Calculated properties

HfRh (Pm-3m) by DFT-r2SCAN => ΔHf -0.91 eV per atom [experiment: formation enthalpy = -191.6 kJ/mol (experimental value quoted from Topor and Kleppa)]